| formula | space group | theory | bulk modulus [GPa] | experiment |
|---|---|---|---|---|
| tetragonal TiWRuCu | P4mm | PBEsol | 226 | - |
| B2 PdCu | Pm$\bar{3}$m | PBE | 159 | - |
| epsilon-FeSi | P213 | PBEsol | 240 | bulk modulus = 178 GPa (X-ray diffraction in a diamond anvil cell) |
| SrHgO2 | R-3m | PBEsol | 62 | - |
| tetragonal Cu$_{3}$TaS$_{4}$ | I$\bar{4}$2m | r2SCAN | 85 | - |
| cubic ScAuSi | F$\bar{4}$3m | PBEsol | 118 | - |
| breithauptite (NiSb) | P6$_{3}$/mmc | PBEsol | 129 | - |
| Cu | - | PBE | 138 | bulk modulus = 137.1 GPa (300 K, ultrasonic pulse-echo) |